Calculated properties

SrBiMn2O6 (I4mm) by r2SCAN meta-GGA -> largest atomic moment 2.95 μB, magnetisation 0.70 T, size of the spin polarisation at Fermi level 100 %, lead of parallel spins over the best other order 20 meV per magnetic atom
UTiO₄ (C2/c) by r2SCAN meta-GGA -> largest atomic moment 1.63 μB, magnetisation 0.00 T, lead of parallel spins over the best other order -2 meV per magnetic atom
LiLa₂FeO₆ (R-3) by r2SCAN+rVV10 -> largest atomic moment 2.35 μB, magnetisation 0.00 T, lead of parallel spins over the best other order -13 meV per magnetic atom
Fe₅(OH)₃F₇ (P1) by r2SCAN+U (remark: the magnetic order is undecided) -> largest atomic moment 3.46 μB, magnetisation 0.72 T, lead of parallel spins over the best other order -11 meV per magnetic atom
Mn₂CrO₆ (P1) by r2SCAN+U -> largest atomic moment 2.65 μB, magnetisation 0.66 T, lead of parallel spins over the best other order -5 meV per magnetic atom
MnCoIrSi (F-43m) by r2SCAN meta-GGA -> largest atomic moment 3.42 μB, magnetisation 1.18 T, size of the spin polarisation at Fermi level 100 %, lead of parallel spins over the best other order 206 meV per magnetic atom
CdPd2F6 (I41/amd) by r2SCAN meta-GGA -> largest atomic moment 1.33 μB, magnetisation 0.00 T, lead of parallel spins over the best other order -146.3 meV per magnetic atom
LiCrO(SO₄) (C2/c) by r2SCAN+U -> largest atomic moment 2.25 μB, magnetisation 0.00 T, lead of parallel spins over the best other order -42.2 meV per magnetic atom
Fe₄O₃(PO₄)₂ (P-1) by GGA-PBE -> largest atomic moment 3.47 μB, magnetisation 0.00 T, lead of parallel spins over the best other order -458 meV per magnetic atom
Lu6MnTe2 (P-62m) by r2SCAN meta-GGA -> largest atomic moment 3.18 μB, magnetisation 0.07 T, size of the spin polarisation at Fermi level 40 %, lead of parallel spins over the best other order 20 meV per magnetic atom
MnFeO3 (R3) by r2SCAN meta-GGA -> largest atomic moment 3.89 μB, magnetisation 0.24 T, lead of parallel spins over the best other order -199 meV per magnetic atom
MoBr₂F (Pmmn) by r2SCAN+rVV10 -> largest atomic moment 1.40 μB, magnetisation 0.00 T
WBr₂F (C2/m) by r2SCAN+rVV10 -> largest atomic moment 0.86 μB, magnetisation 0.00 T, lead of parallel spins over the best other order -138 meV per magnetic atom
Na₂NpF₆ (P321) by r2SCAN meta-GGA -> largest atomic moment 2.58 μB, magnetisation 0.00 T, lead of parallel spins over the best other order -1 meV per magnetic atom
alpha-titanium monoxide (C2/m) by r2SCAN meta-GGA (remark: the magnetic order is undecided) -> largest atomic moment 0.23 μB, magnetisation 0.00 T, size of the spin polarisation at Fermi level 0.0 %, lead of parallel spins over the best other order -2.5 meV per magnetic atom
MnPt₃Zn₂ (P4/mmm) by GGA-PBE -> largest atomic moment 3.67 μB, magnetisation 0.00 T, size of the spin polarisation at Fermi level 0.0 %, lead of parallel spins over the best other order -229 meV per magnetic atom
rubidium tetrafluoroferrate(III) (P4/mbm) by r2SCAN meta-GGA -> largest atomic moment 3.95 μB, magnetisation 0.00 T, lead of parallel spins over the best other order -128 meV per magnetic atom
Mg3TiCo4Ge4 (Pm) by r2SCAN meta-GGA -> largest atomic moment 0.87 μB, magnetisation 0.00 T, size of the spin polarisation at Fermi level 0.0 %
MnPd₂F₆ (Pbca) by r2SCAN+U -> largest atomic moment 4.21 μB, magnetisation 0.00 T, lead of parallel spins over the best other order -78 meV per magnetic atom
EuOs2As2 (I4/mmm) by r2SCAN meta-GGA -> largest atomic moment 6.83 μB, magnetisation 0.83 T, size of the spin polarisation at Fermi level 36 %, lead of parallel spins over the best other order 11 meV per magnetic atom
VCl2·2H2O (C2/m) by GGA-PBE -> largest atomic moment 2.17 μB, magnetisation 0.00 T, lead of parallel spins over the best other order -86 meV per magnetic atom
Fe₂Mo₃N₆ (P6₃/mcm) by r2SCAN meta-GGA -> largest atomic moment 3.53 μB, magnetisation 0.00 T, size of the spin polarisation at Fermi level 0.0 %, lead of parallel spins over the best other order -232 meV per magnetic atom
MnCr₂VSe₆ (R-3) by r2SCAN meta-GGA -> largest atomic moment 4.16 μB, magnetisation 0.67 T, size of the spin polarisation at Fermi level 100 %, lead of parallel spins over the best other order 16 meV per magnetic atom
CoMnTe (F-43m) by r2SCAN meta-GGA -> largest atomic moment 3.75 μB, magnetisation 0.93 T, size of the spin polarisation at Fermi level 100 %, lead of parallel spins over the best other order 34.4 meV per magnetic atom
Ag₂Mn₃O₈ (C2/m) by r2SCAN+U -> largest atomic moment 2.68 μB, magnetisation 0.55 T, size of the spin polarisation at Fermi level 100 %, lead of parallel spins over the best other order 7 meV per magnetic atom
Ca₄Fe₂Al₂O₁₁ (C2) by r2SCAN meta-GGA -> largest atomic moment 2.87 μB, magnetisation 0.00 T, lead of parallel spins over the best other order -7.4 meV per magnetic atom
uranium trioxide (Pm-3n) by r2SCAN+U (remark: the magnetic order is undecided) -> largest atomic moment 0.98 μB, magnetisation 0.00 T, size of the spin polarisation at Fermi level 0.0 %, lead of parallel spins over the best other order -4 meV per magnetic atom
KMn₂VS₄ (P2) by r2SCAN+rVV10 -> largest atomic moment 3.94 μB, magnetisation 0.00 T, lead of parallel spins over the best other order -13 meV per magnetic atom
FeBr3 (P63/mcm) by r2SCAN+rVV10 -> largest atomic moment 3.88 μB, magnetisation 0.00 T, lead of parallel spins over the best other order -42.7 meV per magnetic atom; vs expt.: FeBr3 (R-3): ordered moment 4.9 μB (single crystal, for Fe, 4.8 K, single-crystal neutron diffraction)
GdPt₅B₂ (Cmc2₁) by r2SCAN meta-GGA (remark: the magnetic order is undecided) -> largest atomic moment 6.99 μB, magnetisation 0.00 T, size of the spin polarisation at Fermi level 0.0 %, lead of parallel spins over the best other order -2 meV per magnetic atom
RbEu₂Ta₃O₁₀ (P4/mmm) by r2SCAN meta-GGA (remark: the magnetic order is undecided) -> largest atomic moment 6.69 μB, magnetisation 0.00 T, size of the spin polarisation at Fermi level 0.0 %, lead of parallel spins over the best other order -2 meV per magnetic atom
iron(II) oxide (C2/c) by r2SCAN+U -> largest atomic moment 3.35 μB, magnetisation 0.00 T, lead of parallel spins over the best other order -60 meV per magnetic atom; vs expt.: FeO (Fm-3m): ordered moment 4.03 μB (for Fe, for the composition Fe₀.₉₉O, at 8 K, by neutron diffraction, on a powder)